Computed values

Calculations on La2MgPtO6 (P21/c) (at 600 K) with r²SCAN yield a κ<sub>lat</sub> (a axis) of 2.8 W/mK, a b-axis lattice thermal conductivity of 2.3 W/mK and a lattice thermal conductivity κ<sub>l</sub> in the c direction of 2.8 W/mK.
With r²SCAN+rVV10, we obtain for K<sub>4</sub>Y<sub>3</sub>SbSe<sub>8</sub> (R-3m, rhombohedral) (for T = 600 K) a lattice contribution to the thermal conductivity of 1.4 W/mK, an isotopically pure lattice thermal conductivity of 1.4 W/mK, a phonon thermal conductivity κ<sub>ph</sub> in grains of size 100 nm of 1.3 W/mK, a lattice heat diffusivity of 0.99 mm²/s, an isochoric heat capacity per unit volume of 1.43 MJ/(m³ K) and a heat-capacity-weighted anharmonic phonon linewidth as a percentage of frequency of 4.1.
Calculations on SrCa<sub>2</sub>S<sub>3</sub> (Immm, orthorhombic) (for T = 600 K) with r²SCAN yield a κ<sub>lat</sub> (a axis) of 4.7 W/mK, a b-axis lattice thermal conductivity of 4.6 W/mK and a lattice thermal conductivity κ<sub>l</sub> in the c direction of 3.7 W/mK.
With r²SCAN, we obtain for Ca<sub>2</sub>HfO<sub>4</sub> (Pbam, orthorhombic) (for T = 300 K) a κ<sub>lat</sub> (a axis) of 6.7 W/mK, a b-axis lattice thermal conductivity of 6.1 W/mK and a lattice thermal conductivity κ<sub>l</sub> in the c direction of 15 W/mK.
With r²SCAN+rVV10, we obtain for ZnSnSbP (Cc, monoclinic) (for T = 300 K) a lattice contribution to the thermal conductivity of 13 W/mK, an isotopically pure lattice thermal conductivity of 14 W/mK, a phonon thermal conductivity κ<sub>ph</sub> in grains of size 100 nm of 5.5 W/mK, a lattice heat diffusivity of 9.2 mm²/s, an isochoric heat capacity per unit volume of 1.46 MJ/(m³ K) and a heat-capacity-weighted anharmonic phonon linewidth as a percentage of frequency of 0.53.
With r²SCAN, we obtain for melilite-type Er<sub>2</sub>Be<sub>2</sub>GeO<sub>7</sub> (for T = 300 K) a lattice contribution to the thermal conductivity of 4.5 W/mK, an isotopically pure lattice thermal conductivity of 4.5 W/mK, a phonon thermal conductivity κ<sub>ph</sub> in grains of size 100 nm of 2.7 W/mK, a lattice heat diffusivity of 1.7 mm²/s, an isochoric heat capacity per unit volume of 2.65 MJ/(m³ K) and a heat-capacity-weighted anharmonic phonon linewidth as a percentage of frequency of 2.5.
With r²SCAN+rVV10, we obtain for K<sub>2</sub>Sc<sub>2</sub>SnS<sub>6</sub> (C2/m, monoclinic) (for T = 300 K) a lattice contribution to the thermal conductivity of 2.6 W/mK, an isotopically pure lattice thermal conductivity of 2.6 W/mK, a phonon thermal conductivity κ<sub>ph</sub> in grains of size 100 nm of 1.9 W/mK, a lattice heat diffusivity of 1.7 mm²/s, an isochoric heat capacity per unit volume of 1.54 MJ/(m³ K) and a heat-capacity-weighted anharmonic phonon linewidth as a percentage of frequency of 2.2.
Calculations on InF<sub>2</sub> (C2/c, monoclinic) (for T = 300 K) with r²SCAN yield a lattice contribution to the thermal conductivity of 1.0 W/mK, an isotopically pure lattice thermal conductivity of 1.0 W/mK, a phonon thermal conductivity κ<sub>ph</sub> in grains of size 100 nm of 0.92 W/mK, a lattice heat diffusivity of 0.44 mm²/s, an isochoric heat capacity per unit volume of 2.25 MJ/(m³ K) and a heat-capacity-weighted anharmonic phonon linewidth as a percentage of frequency of 8.0.
With r²SCAN+rVV10, we obtain for K<sub>6</sub>Na<sub>3</sub>AlSb<sub>4</sub> (P6<sub>3</sub>/mmc, hexagonal) (for T = 300 K) a κ<sub>lat</sub> (a axis) of 0.77 W/mK, a b-axis lattice thermal conductivity of 0.77 W/mK and a lattice thermal conductivity κ<sub>l</sub> in the c direction of 0.78 W/mK.
Calculations on TmBi<sub>2</sub>O<sub>4</sub>Cl (P4/mmm, tetragonal) (for T = 300 K) with r²SCAN yield a κ<sub>lat</sub> (a axis) of 8.9 W/mK, a b-axis lattice thermal conductivity of 8.9 W/mK and a lattice thermal conductivity κ<sub>l</sub> in the c direction of 1.1 W/mK.
Calculations on GaAl<sub>2</sub>CrS<sub>6</sub> (C2/c, monoclinic) (for T = 600 K) with r²SCAN yield a κ<sub>lat</sub> (a axis) of 2.0 W/mK, a b-axis lattice thermal conductivity of 2.2 W/mK and a lattice thermal conductivity κ<sub>l</sub> in the c direction of 2.9 W/mK.
Calculations on BaBi<sub>2</sub>Ga<sub>2</sub>O<sub>7</sub> (C2, monoclinic) (for T = 300 K) with r²SCAN yield a κ<sub>lat</sub> (a axis) of 1.8 W/mK, a b-axis lattice thermal conductivity of 1.4 W/mK and a lattice thermal conductivity κ<sub>l</sub> in the c direction of 1.3 W/mK.
Calculations on Ca<sub>2</sub>OTe (P4/nmm, tetragonal) (for T = 600 K) with r²SCAN yield a κ<sub>lat</sub> (a axis) of 2.7 W/mK, a b-axis lattice thermal conductivity of 2.7 W/mK and a lattice thermal conductivity κ<sub>l</sub> in the c direction of 2.0 W/mK.
Calculations on In<sub>2</sub>SnSe (I-42d, tetragonal) (for T = 600 K) with r²SCAN+rVV10 yield a lattice contribution to the thermal conductivity of 1.7 W/mK, an isotopically pure lattice thermal conductivity of 1.7 W/mK, a phonon thermal conductivity κ<sub>ph</sub> in grains of size 100 nm of 1.1 W/mK, a lattice heat diffusivity of 1.4 mm²/s, an isochoric heat capacity per unit volume of 1.26 MJ/(m³ K) and a heat-capacity-weighted anharmonic phonon linewidth as a percentage of frequency of 5.1.
With r²SCAN+rVV10, we obtain for NbOBr2 (C2) (at 300 K) a lattice contribution to the thermal conductivity of 7.9 W/mK, an isotopically pure lattice thermal conductivity of 7.9 W/mK, a phonon thermal conductivity κ<sub>ph</sub> in grains of size 100 nm of 6.0 W/mK, a lattice heat diffusivity of 4.9 mm²/s, an isochoric heat capacity per unit volume of 1.62 MJ/(m³ K) and a heat-capacity-weighted anharmonic phonon linewidth as a percentage of frequency of 1.8.
With r²SCAN, we obtain for Ba<sub>2</sub>Bi<sub>2</sub>Si<sub>4</sub>O<sub>13</sub> (C2/c, monoclinic) (for T = 600 K) a lattice contribution to the thermal conductivity of 1.1 W/mK, an isotopically pure lattice thermal conductivity of 1.1 W/mK, a phonon thermal conductivity κ<sub>ph</sub> in grains of size 100 nm of 1.1 W/mK, a lattice heat diffusivity of 0.45 mm²/s, an isochoric heat capacity per unit volume of 2.56 MJ/(m³ K) and a heat-capacity-weighted anharmonic phonon linewidth as a percentage of frequency of 5.8.
With r²SCAN+rVV10, we obtain for δ-germanium(IV) sulfide (for T = 600 K) a κ<sub>lat</sub> (a axis) of 0.93 W/mK, a b-axis lattice thermal conductivity of 0.93 W/mK and a lattice thermal conductivity κ<sub>l</sub> in the c direction of 1.2 W/mK.
Calculations on NiAu<sub>2</sub>GaO<sub>6</sub> (C2/c, monoclinic) (for T = 300 K) with r²SCAN+U yield a κ<sub>lat</sub> (a axis) of 14 W/mK, a b-axis lattice thermal conductivity of 15 W/mK and a lattice thermal conductivity κ<sub>l</sub> in the c direction of 7.3 W/mK.
With r²SCAN, we obtain for alpha-ruthenium tetraphosphide (P2<sub>1</sub>/c, monoclinic) (for T = 300 K) a lattice contribution to the thermal conductivity of 21 W/mK, an isotopically pure lattice thermal conductivity of 22 W/mK, a phonon thermal conductivity κ<sub>ph</sub> in grains of size 100 nm of 11 W/mK, a lattice heat diffusivity of 9.8 mm²/s, an isochoric heat capacity per unit volume of 2.16 MJ/(m³ K) and a heat-capacity-weighted anharmonic phonon linewidth as a percentage of frequency of 0.45.
With r²SCAN, we obtain for Bi<sub>3</sub>O<sub>4</sub>Cl (C2/c, monoclinic) (for T = 300 K) a lattice contribution to the thermal conductivity of 1.0 W/mK, an isotopically pure lattice thermal conductivity of 1.0 W/mK, a phonon thermal conductivity κ<sub>ph</sub> in grains of size 100 nm of 0.93 W/mK, a lattice heat diffusivity of 0.55 mm²/s, an isochoric heat capacity per unit volume of 1.87 MJ/(m³ K) and a heat-capacity-weighted anharmonic phonon linewidth as a percentage of frequency of 4.3.
Calculations on α-ZnP2 (P43212) (at 300 K) with r²SCAN yield a κ<sub>lat</sub> (a axis) of 20 W/mK, a b-axis lattice thermal conductivity of 20 W/mK and a lattice thermal conductivity κ<sub>l</sub> in the c direction of 18 W/mK. In experiments on it, the thermal conductivity is 14 W/(m K) (single crystal, 300 K).
Calculations on NaMnAs (P4/nmm, tetragonal) (for T = 600 K) with r²SCAN yield a κ<sub>lat</sub> (a axis) of 2.5 W/mK, a b-axis lattice thermal conductivity of 2.5 W/mK and a lattice thermal conductivity κ<sub>l</sub> in the c direction of 1.2 W/mK.
Calculations on SmMnSbO (P4/nmm) (at 600 K) with r²SCAN yield a lattice contribution to the thermal conductivity of 2.8 W/mK, an isotopically pure lattice thermal conductivity of 2.8 W/mK, a phonon thermal conductivity κ<sub>ph</sub> in grains of size 100 nm of 2.2 W/mK, a lattice heat diffusivity of 1.4 mm²/s, an isochoric heat capacity per unit volume of 1.99 MJ/(m³ K) and a heat-capacity-weighted anharmonic phonon linewidth as a percentage of frequency of 2.9.
Calculations on AgZn<sub>2</sub>GaSe<sub>4</sub> (I-42m, tetragonal) (for T = 300 K) with r²SCAN yield a κ<sub>lat</sub> (a axis) of 3.2 W/mK, a b-axis lattice thermal conductivity of 3.2 W/mK and a lattice thermal conductivity κ<sub>l</sub> in the c direction of 3.1 W/mK.